First-principles data

crystal & space group & experiment & method & remark & result \\
\hline
Ag2MnTe2 & Cc & - & DFT-r2SCAN & - & theoretical least direct gap 1.29 eV \\
Li3BO3 & Cc & - & DFT-HSE06 & - & theoretical least direct gap 7.40 eV \\
Pb2GaNbO6 & Cm & - & r2SCAN+rVV10 & - & theoretical least direct gap 2.68 eV \\
Ba2HfTcO6 & P4/mmm & - & DFT-r2SCAN & - & theoretical least direct gap 1.63 eV \\
K3Cu3AlF12 & R-3m & - & DFT-r2SCAN & - & theoretical least direct gap 0.77 eV \\
BaSrFe4O8 & P312 & - & r2SCAN+U & - & theoretical least direct gap 3.65 eV \\
LiMnTiO4 & Imma & - & DFT-HSE06 & - & theoretical least direct gap 2.69 eV \\
CaNi3O6 & C2/m & - & r2SCAN+rVV10 & - & theoretical least direct gap 0.58 eV \\
Ba2AuAs & R-3m & - & DFT-r2SCAN & - & theoretical least direct gap 0.82 eV \\
MnSnO2(OH)2 & Pc & - & DFT-HSE06 & - & theoretical least direct gap 2.57 eV \\
BaCO3 & P41212 & - & DFT-r2SCAN & - & theoretical least direct gap 5.79 eV \\
Na2NiF4 & Cmmm & - & r2SCAN+rVV10 & - & theoretical least direct gap 3.32 eV \\
Sr2CaSnSe4 & P4/mmm & - & DFT-HSE06 & - & theoretical least direct gap 0.75 eV \\
CsCoCl4 & P21/c & - & DFT-HSE06 & - & theoretical least direct gap 3.12 eV \\
orthorhombic CuGeO3 & - & CuGeO3 (dehydrated dioptase type, R-3): band gap = 3.47 eV (powder, 300 K, UV-VIS reflectance) & r2SCAN+rVV10 & - & theoretical least direct gap 1.96 eV \\
ordered Mg0.5Cd0.5O & P4/mmm & - & DFT-HSE06 & - & theoretical least direct gap 3.67 eV \\
PdCrF6 & I4/m & - & r2SCAN+U & - & theoretical least direct gap 0.46 eV \\
Sb2SeS2 & Cm & Sb2SeS2 (alloy, Pnma): band gap = 1.42 eV (film, optical transmission) & DFT-HSE06 & - & theoretical least direct gap 1.56 eV \\
LiMg2OsH5 & I4mm & - & DFT-HSE06 & - & theoretical least direct gap 2.92 eV \\
vacancy-ordered double perovskite Rb2TeCl6 & - & - & r2SCAN+rVV10 & - & theoretical least direct gap 2.92 eV \\
LiFeP2O7 & P21 & optical gap = 2.58 eV (single crystal, absorption edge in optical transmission) & r2SCAN+U & - & theoretical least direct gap 3.00 eV \\
monoclinic CaFeO3 & - & - & DFT-HSE06 & - & theoretical least direct gap 1.55 eV; density 4.51 g/cm³ \\
Ba4Se3Cl2 & R-3m & - & DFT-HSE06 & - & theoretical least direct gap 3.56 eV \\
NaSmS2 & P-3m1 & - & DFT-HSE06 & 4f levels left out & theoretical least direct gap 3.56 eV \\
RbS & Immm & - & DFT-HSE06 & - & theoretical least direct gap 2.96 eV \\
Li2Ba2BeSi5O14 & P21 & - & DFT-HSE06 & - & theoretical least direct gap 6.48 eV \\
BaGaSiH & P3m1 & - & DFT-HSE06 & - & theoretical least direct gap 1.52 eV; density 4.74 g/cm³ \\
braggite PdPt3S4 & - & - & DFT-HSE06 & - & theoretical least direct gap 1.02 eV \\
CrF2 & P-1 & - & r2SCAN+U & - & theoretical least direct gap 3.00 eV \\
Mn3TeCl4 & R-3m & - & r2SCAN+U+rVV10 & - & theoretical least direct gap 1.92 eV \\
Nd2LuO4I & P4/mmm & - & DFT-PBE & 4f levels left out & theoretical least direct gap 1.89 eV \\
NaPH2 & P42/mnm & - & DFT-HSE06 & - & theoretical least direct gap 2.82 eV \\